Computed values

Compound	Space group	Case	Theory	Remark	Result	lab value
InTe	-	sheet	PBE+D3(BJ)	-	valence band maximum below the vacuum level 5.07 eV	-
MoVTe4	P-6m2, no. 187	-	rev-vdW-DF2	-	density of states within about 0.2 eV of the Fermi energy 0.301 states/eV per atom; spin polarisation of the electronic states near the Fermi level -24.99 %; largest single-site spin moment (m_max) 0.858 Bohr magnetons	-
Na2O	Fm-3m, no. 225	(110) in-plane biaxial strain of +1.6%	GGA-PBE	-	atomic volume 15.1 Å3/atom	unstrained Na2O (Fm-3m): volume 14.25 Å³/atom (diffraction)
Ba8As4OH2	I4/mmm, no. 139	-	revPBE+D3(BJ)	-	effective mass of electrons 0.33 m_e	-
MoS2	-	free-standing 2D crystal	PW91	-	valence band maximum below the vacuum level 6.00 eV	-
ScAlN2	R-3m	-	GGA-PBEsol	-	atomic volume 9.7 Å3/atom	-
LaY	R-3m	at 4 GPa	RPBE	doubtful: it includes the strain energy of another functional's geometry	H − H(P-6m2) -44.98 meV atom⁻¹	-
Sr3HfMn2O9	P4mm, no. 99	(001) in-plane biaxial strain of -2.25%	DFT-LDA	-	density of states within about 0.4 eV of the Fermi energy 0.311 states/eV per atom; largest single-site spin moment (m_max) 2.594 Bohr magnetons	-
Ta2S5	Pmmn	-	HSEsol	-	theoretical min. direct gap 1.864 eV	-
PtPd3Ge4	Pm, no. 6	-	PET-OMat-S (machine-learned potential)	-	VRH shear modulus G 45.88 GPa; VRH-averaged elastic modulus E 122.7 GPa	-
GaInPSb	R3m	-	GGA-PBEsol	-	atomic volume 26.9 Å3/atom	-
ScVGa2	Pmmm, no. 47	-	GGA-PBEsol	-	atomic volume 15.5 Å3/atom	-
ZrTi3N4	C2/m, no. 12	-	r2SCAN meta-GGA	-	density of states within about 0.2 eV of the Fermi energy 0.394 states/eV per atom	-
Bi2TaNb3Ge4Sb2	I4mm	-	GGA-PBE	-	density of states within about 0.4 eV of the Fermi energy 0.301 states/eV per atom	-
LiNiP2O7	C2, no. 5	(100) in-plane biaxial strain of -1.6%	GGA-PBEsol	-	density of states within about 0.4 eV of the Fermi energy 0.228 states/eV per atom; spin polarisation of the electronic states near the Fermi level 45.50 %; largest single-site spin moment (m_max) 0.805 Bohr magnetons; strain-induced change in total energy 3.555 meV atom⁻¹; average in-plane stress (tensile positive) -3.715 GPa	-
GeSi7C8	R3m, no. 160	uniaxial strain ε = -2% along [0001]	GGA-PBE	-	mean lateral strain ε_lat 0.198 %	-
Ca2Hf2SnCl5	Immm, no. 71	-	GGA-PBEsol	-	volumetric mass density 5.250 g/cc; average nearest-neighbor distance 2.676 Å; unit cell dimension a 4.036 Å; unit-cell parameter b 7.183 Å; unit cell dimension c 16.00 Å; mean Sn-site bond distance (CN = 6) 2.878 Å	-
chalcopyrite ZnGeAs2	I-42d, no. 122	-	r2SCAN meta-GGA	-	atomic volume 22.5 Å3/atom	volume 22.40 Å³/atom (diffraction)
Sn3CdO4	Cm, no. 8	-	r2SCAN meta-GGA	-	theoretical band gap 1.03 eV	-
TaNbN2	P-6	-1.6% biaxial strain in the (0001) plane	GGA-PBE	-	unit cell dimension a 5.152 Å; unit cell dimension c 5.882 Å; volumetric mass density 11.12 g/cc; average nearest-neighbor distance 2.077 Å; shortest bond length from Ta to its first coordination sphere 2.153 Å; maximum first-shell Ta–neighbour separation r_max 2.161 Å	-
GeSi5	Cm	+1.2% biaxial strain in the (001) plane	PBE0@PBE	-	theoretical min. direct gap 1.647 eV	-
La2CoAlO6	P4/mmm, no. 123	-	PET-OMat-S (machine-learned potential)	-	atomic volume 11.1 Å3/atom	-
Na3NbO8	I-42m, no. 121	(001) in-plane biaxial strain of -2%	PET-OMAD-S (machine-learned potential)	-	atomic volume 12.0 Å3/atom	-
WTiCGe	R3m, no. 160	-	r2SCAN meta-GGA	-	heat of formation -0.37 eV atom⁻¹	-